Computed values

cubic Ba<sub>8</sub>H<sub>48</sub>Li<sub>14</sub>Sr<sub>9</sub> (Fm-3m) was studied in r2SCAN meta-GGA, where its formation enthalpy equals -0.57 eV/atom.

rhombohedral Ge<sub>3</sub>InTe<sub>4</sub> (R-3m) was studied in r2SCAN meta-GGA, where its formation enthalpy equals -0.09 eV/atom.

Within r2SCAN meta-GGA, KSc8Ta8C12Br8 (P-3m1) is found to have a formation enthalpy of -1.15 eV/atom.

Within r2SCAN+rVV10, hexagonal RbSe<sub>6</sub>TaW<sub>2</sub> (P-62m) is found to have a formation enthalpy of -0.87 eV/atom.

Within r2SCAN meta-GGA, ZnAlON (Pca21) is found to have a formation enthalpy of -1.69 eV/atom.

trigonal CoI<sub>2</sub>SbSc<sub>2</sub> (P3m1) (without spin polarization) was studied in r2SCAN+rVV10, where its formation enthalpy equals -0.92 eV/atom.

Within HSE06 hybrid DFT, rhombohedral Cd<sub>3</sub>O<sub>6</sub>Te (R-3) is found to have a formation enthalpy of -1.15 eV/atom.

Within HSE06 hybrid DFT, monoclinic Hf<sub>7</sub>Mg<sub>4</sub>N<sub>12</sub> (C2) is found to have a formation enthalpy of -1.55 eV/atom.

Within r2SCAN meta-GGA, RbBa2La18Cu32Au6 (R-3m) is found to have a formation enthalpy of -0.30 eV/atom.

orthorhombic AlFeN<sub>2</sub> (Pna2<sub>1</sub>) was studied in r2SCAN meta-GGA, where its formation enthalpy equals -0.83 eV/atom.

triclinic Al<sub>31</sub>As<sub>16</sub>Bi<sub>2</sub>Sb<sub>15</sub> (P1) was studied in HSEsol, where its formation enthalpy equals -0.38 eV/atom.

monoclinic Cu<sub>5</sub>F<sub>2</sub>Li<sub>2</sub>Na<sub>3</sub>O<sub>6</sub> (P2<sub>1</sub>/m) was studied in r2SCAN meta-GGA, where its formation enthalpy equals -1.50 eV/atom.

Within r2SCAN meta-GGA, rhombohedral GeOs<sub>4</sub>Te<sub>7</sub> (R3) is found to have a formation enthalpy of 0.01 eV/atom.

Within HSE06 hybrid DFT, orthorhombic Bi<sub>12</sub>Ga<sub>11</sub>MnO<sub>48</sub> (Cmmm) is found to have a formation enthalpy of -1.17 eV/atom.

tetragonal CdHgTe<sub>2</sub> (I-42m) was studied in r2SCAN+rVV10, where its formation enthalpy equals -0.28 eV/atom.

(CO2)(SO2F2) (P-421m) was studied in r2SCAN+rVV10, where its formation enthalpy equals -1.55 eV/atom.

Within r2SCAN meta-GGA, hexagonal In<sub>3</sub>N<sub>4</sub>Zr<sub>6</sub> (P-6m2) is found to have a formation enthalpy of -1.32 eV/atom.

NaAgGeF6 (P-31c) was studied in HSE06 hybrid DFT, where its formation enthalpy equals -2.40 eV/atom.

Within HSE06+D3, diaspore-type GaHO<sub>2</sub> is found to have a formation enthalpy of -1.70 eV/atom. Experimentally, it has a formation enthalpy of -705.1 kJ/mol (powder, from solubility measurements and heat-capacity entropy).

Within r2SCAN meta-GGA, V16AlSi14As17 (Cmm2) is found to have a formation enthalpy of -0.42 eV/atom.

Within r2SCANh, tetragonal CuO<sub>27</sub>Zn<sub>26</sub> (I4/mmm) is found to have a formation enthalpy of -1.53 eV/atom.

Zr3Sn (Cmcm) was studied in r2SCAN meta-GGA, where its formation enthalpy equals -0.38 eV/atom.

Within r2SCAN meta-GGA, monoclinic Se<sub>3</sub>Ta<sub>2</sub> (P2<sub>1</sub>/m) is found to have a formation enthalpy of -0.85 eV/atom.

monoclinic MoNi<sub>2</sub>O<sub>15</sub>V<sub>4</sub> (C2/m) was studied in r2SCAN+U+rVV10, where its formation enthalpy equals -2.03 eV/atom.